Calculated properties

trigonal ordered CdTe0.8Se0.2 (P3m1), (10-10) slab by r2SCAN+rVV10 → electron affinity χ from a semilocal functional 4.65 eV, ionization potential (semilocal DFT) 5.48 eV
tetragonal silver indium telluride (I-42d), (110) slab by r2SCAN+rVV10 → electron affinity χ from a semilocal functional 4.47 eV, ionization potential (semilocal DFT) 5.15 eV
monoclinic GaLaSe2 (Pm), (010) slab by r2SCAN+rVV10 (remark: a learned potential puts a cut that couldn't be used 0.07 J/m² lower) → electron affinity χ from a semilocal functional 3.98 eV, ionization potential (semilocal DFT) 4.63 eV
pyrochlore-type lanthanum zirconate, (211) slab by r2SCAN → electron affinity χ from a semilocal functional 1.11 eV, ionization potential (semilocal DFT) 5.67 eV
monoclinic Cd3Te2Se (Cc), (010) slab by r2SCAN+rVV10 → electron affinity χ from a semilocal functional 4.59 eV, ionization potential (semilocal DFT) 5.64 eV
tetragonal In2ZnSiAs4 (I-42m), (110) slab by r2SCAN+rVV10 (remark: from the mean of two faces 0.3 eV apart) → electron affinity χ from a semilocal functional 4.38 eV, ionization potential (semilocal DFT) 5.18 eV
cubic cobalt antimony sulfide (P213), (100) slab by r2SCAN+rVV10 → electron affinity χ from a semilocal functional 4.44 eV, ionization potential (semilocal DFT) 5.25 eV
orthorhombic GaSm3O6 (Cmc21), (110) slab by r2SCAN (remark: 4f levels left out) → electron affinity χ from a semilocal functional 1.06 eV, ionization potential (semilocal DFT) 5.40 eV
hexagonal molybdenum ditelluride (P63/mmc), (0001) slab by r2SCAN+rVV10 → electron affinity χ from a semilocal functional 4.08 eV, ionization potential (semilocal DFT) 4.70 eV; vs lab value: ionisation energy 4.9 eV ((0001) face, photoemission); MoTe2 (P63/mmc): electron affinity 4.14 eV (film, 5.6 nm, UPS valence edge combined with the Tauc gap)
monoclinic Be2ZnTe3 (Cc), (010) slab by r2SCAN+rVV10 → electron affinity χ from a semilocal functional 3.07 eV, ionization potential (semilocal DFT) 5.39 eV
Pb2Nb2O7 (Cmc21), (010) surface by r2SCAN → electron affinity χ from a semilocal functional 3.72 eV, ionization potential (semilocal DFT) 6.78 eV
monoclinic barium metasilicate (P21/c), (100) slab by r2SCAN+rVV10 (remark: about 1.5 eV less on a face of like energy) → electron affinity χ from a semilocal functional 1.12 eV, ionization potential (semilocal DFT) 6.59 eV